| compound | space group | system | functional | cell volume per atom [Å^3/atom] | lab value |
|---|---|---|---|---|---|
| InGa2AlO6 (indium gallium aluminum oxide) | P-1 | - | r2SCAN | 11.0 | - |
| CrRuO4 | P2/c | - | r²SCAN+U | 10.1 | - |
| Ga2AlB3 | P-1 | - | r2SCAN | 11.9 | - |
| Y3FeC4 | Immm | - | r2SCAN | 13.8 | - |
| In2S3 (indium sulfide) | Immm | - | r²SCAN+rVV10 | 22.8 | In2S3 (R-3c): volume 21.83 Å³/atom (diffraction) |
| LiPaUO6 (lithium protactinium uranium oxide) | P3_112 | - | r2SCAN | 12.2 | - |
| Fe3Ag | Pm-3m | - | r2SCAN | 13.4 | - |
| intermetallic Ca3MgSn2 | Pmn2_1 | no spin | r2SCAN | 29.6 | - |
| Ca5Bi6NiO12Cl6 | Amm2 | - | r²SCAN+rVV10 | 18.0 | - |
| LaAg3Sb2 | P4/nmm | - | r²SCAN+rVV10 | 23.3 | - |
| intermetallic Mg3MnNi3Rh | R-3m | - | r2SCAN | 13.6 | - |
| SrB2O3(OH)2 | P2_1 | - | r²SCAN+rVV10 | 8.6 | - |
| Ti4Te5 (titanium telluride) | C2/m | no spin | r²SCAN+rVV10 | 23.5 | - |
| intermetallic Li3GaBi2 | Ibam | - | r²SCAN+rVV10 | 24.2 | - |
| Sr3O2 (strontium oxide) | Cmcm | - | r2SCAN | 25.8 | - |
| Ge2WO7 | C2 | - | r²SCAN+rVV10 | 13.0 | - |
| AuSnF3 | P-1 | - | r²SCAN+rVV10 | 15.0 | - |
| CaZnSn2 | Cmcm | - | r2SCAN | 24.7 | - |
| 1T-TiTe2 | - | - | r²SCAN+rVV10 | 27.3 | volume 26.76 Å³/atom (diffraction) |
| intermetallic Sr7Ni2Pd15 | P-3m1 | - | PBEsol | 18.8 | - |
| CoAlCrBSe6 | R3 | - | r²SCAN+rVV10 | 18.6 | - |
| Ac2NiHfSbAsF4 | P3m1 | - | HSE06 | 18.5 | - |
| MnNi2Bi | Pmmn | - | r²SCAN+rVV10 | 17.2 | - |
| V3NiSb5 (vanadium nickel antimonide) | Pmma | - | r²SCAN+rVV10 | 21.1 | - |